Ti₈Si₂C₃N (#8), +3% shear strain between [001] and [010] | r²SCAN | mean NN distance 2.167 Å | d_min(N–first shell) 2.073 Å | largest N–ligand distance in the first coordination shell 2.226 Å
FeSn₂C₆P₆ (#162) | HSE | theoretical electronic band gap 1.25 eV
UO2Br (Cmcm), +1.6% uniaxial strain along [100] | r2SCAN+D3(BJ) | magnetization M 0.25 Bohr magnetons per atom
Li8Cu (I4/mmm), +2% biaxial strain in the (100) plane | GGA-PBEsol | N(E) within ~0.2 eV of EF 0.470 states/eV per atom | E_strained − E_unstrained 1.217 meV/atom | mean biaxial stress (tension positive) 0.703 GPa
CaPt₂As (#122) | BEEF-vdW (remark: doubtful: it includes the strain energy of another functional's geometry) | formation enthalpy -0.54 eV atom⁻¹
CrPt₂Sn (#225) | optB86b-vdW (remark: not the ground state; doubtful: it includes the strain energy of another functional's geometry) | formation enthalpy -0.19 eV atom⁻¹
Ge4SeTe3 (Pm), at 6 GPa | DFT-LDA | theoretical electronic band gap 0.00 eV
B2 NiZn | OFR2 | atomic volume 11.5 Å3/atom; vs measured: volume 12.30 Å³/atom (diffraction)